PtTe in P42/mmc by DFT (r2SCAN) => mass per unit volume 10.08 g cm⁻³, ⟨dNN⟩ 2.608 Å, unit-cell parameter a 3.950 Å, c lattice constant 6.814 Å, mean Te-site bond distance (CN = 4) 2.608 Å
rocksalt barium sulfide in Fm-3m, +1% axial strain in the [110] direction by AM05 => V/N 32.5 Å³/atom [observed: unstrained BaS (Fm-3m): volume 32.58 Å³/atom (diffraction)]
Lu2HgS4 in Fd-3m by PET-OMat-S+D3(BJ) (machine-learned potential) => heat of formation -1.64 eV atom⁻¹
Sn4S5Se3 in Cm, -3.6% axial strain in the [010] direction by DFT-PBEsol => V/N 23.8 Å³/atom
Ba2NiSbO6 in Fm-3m by PBE+U => highest spin moment of any atom 1.800 μB
KNbO3 in Pm-3m, -2.4% uniaxial strain along [111], other dimensions held by DFT-PBEsol (remark: doubtful: the result may have an error that comes from the set-up or the analysis) => electron effective mass 0.38 mₑ
Fe4PtNi3 in C2/m, under biaxial strain of +1% in the (001) plane by DFT-PBE => unit-cell parameter a 8.246 Å, cell parameter along the b axis 3.661 Å, c lattice constant 7.167 Å, mass per unit volume 10.18 g cm⁻³, ⟨dNN⟩ 2.502 Å, smallest first-neighbour distance of iron 2.474 Å
ZnY6SiN8 in Pm by DFT-PBEsol (remark: doubtful) => harmonic mean of the directional hole effective masses 0.615 mₑ
potassium metagermanate in C2/c by mBJ => electron effective mass 0.78 mₑ
Hg4SnSe4Te in R3m by MACE-MPA-0 (machine-learned potential) (remark: doubtful: it includes the strain energy of another functional's geometry) => heat of formation -0.13 eV atom⁻¹
MgZn3O4 in P3m1, -3.6% biaxial strain in the (11-20) plane, other dimensions held by DFT-PBEsol => harmonic mean of the directional hole effective masses 0.780 mₑ, elastic strain energy 31.63 meV/atom, direction-averaged in-plane stress σip (positive for tension) -12.26 GPa
TaCd3 in Pm-3m by DFT-PBE => frequency of the lowest Γ-point optical mode (negative values denote imaginary frequencies) 103.3 cm-1
Hf2ZrCN2 in P-3m1 by DFT-PBE => V/N 12.1 Å³/atom
cubic perovskite lead titanate by hybrid DFT (HSE06) => calculated band gap Eg 2.75 eV
CSiO4 in F-43m by PBEsol+U (remark: doubtful) => harmonic mean of the directional hole effective masses 1.422 mₑ
WTiMo2Te8 in Pmm2, +1.5% axial strain in the [100] direction by optB88-vdW => density of states within about 0.4 eV of the Fermi energy 0.419 states/eV per atom
rhombohedral LaOF in R-3m by DFT-PBEsol => mass per unit volume 6.203 g cm⁻³, ⟨dNN⟩ 2.439 Å, unit-cell parameter a 4.011 Å, c lattice constant 20.05 Å, mean La-site bond distance (CN = 8) 2.480 Å [observed: a = 4.052, c = 20.211 Å (powder X-ray diffraction); LaOF (CaF2 type, Fm-3m): density 6 g/cm³ (X-ray density from lattice constants, X-ray diffraction)]
HfV3O8 in C2/m by PET-OMat-S (machine-learned potential) (remark: without LO-TO splitting) => maximum zone-center phonon frequency (no LO-TO splitting) 772 cm-1
chalcopyrite ZnSnAs2 in I-42d, at 1.5 GPa by DFT-PBEsol => V/N 24.4 Å³/atom [observed: ZnSnAs2 (I-42d) at ambient pressure: volume 25.04 Å³/atom (diffraction)]
WC-type molybdenum mononitride, under biaxial strain of -3% in the (10-10) plane by DFT-PBEsol => density of states within about 0.2 eV of the Fermi energy 0.503 states/eV per atom, mean magnitude of the group velocity on the Fermi surface 6.560 10⁵ m/s, elastic strain energy 47.71 meV/atom, direction-averaged in-plane stress σip (positive for tension) -26.89 GPa
TaW4CN4 in P-6m2 by DFT-PBE => density of states within about 0.2 eV of the Fermi energy 0.380 states/eV per atom
HfNiGeSi in Pm by rSCAN (remark: doubtful: it includes the strain energy of another functional's geometry) => heat of formation -0.32 eV atom⁻¹
wurtzite cadmium sulfide, under biaxial strain of -1% in the (10-10) plane by vdW-DF-cx => elastic strain energy 1.042 meV/atom, direction-averaged in-plane stress σip (positive for tension) -0.699 GPa
zirconium germanate in I41/a, under uniaxial strain of +2.25% in the [001] direction, other dimensions fixed by GLLB-SC => electron effective mass 0.85 mₑ
Ni3Pd in Pmmn by DFT-PBE => mass per unit volume 9.666 g cm⁻³, ⟨dNN⟩ 2.508 Å, unit-cell parameter a 4.207 Å, cell parameter along the b axis 5.152 Å, c lattice constant 4.478 Å, shortest interatomic distance involving Pd 2.579 Å
BaCoSi in P21/c by DFT-PBE => magnetization M 0.00 μ_B/atom
Ga2TeSe in P-6m2, at 3 GPa by HSE06@PBE => calculated band gap Eg 0.80 eV [observed: GaTe0.5Se0.5 (alloy, monoclinic, C2/m): band gap 1.8 eV (nanostructure, photoluminescence)]
germanium dioxide in C2/m by DFT-PBE => calculated band gap Eg 1.35 eV [observed: GeO2 (rutile, P42/mnm): band gap 4.6 eV]
HfMn3Fe3Ge6 in P2, +1% uniaxial strain along [100] by DFT-PBEsol => magnetization M 0.75 μ_B/atom
AlGa3O6 in Cm, under biaxial strain of +1% in the (010) plane by PET-OMAD-S (machine-learned potential) => elastic strain energy 2.354 meV/atom, direction-averaged in-plane stress σip (positive for tension) 3.648 GPa
vanadium nitride in Fm-3m by DFT-PBEsol (remark: doubtful) => elastic stiffness coefficient c11 698.0 GPa [observed: VN (cubic, Fm-3m): C11 530 GPa (epitaxial single-crystal film on MgO(001), 1.2 um thick, SAW velocity directional variation)]
RhCoAl4 in P4/mmm by MACE-MPA-0 (machine-learned potential) => bulk modulus 133 GPa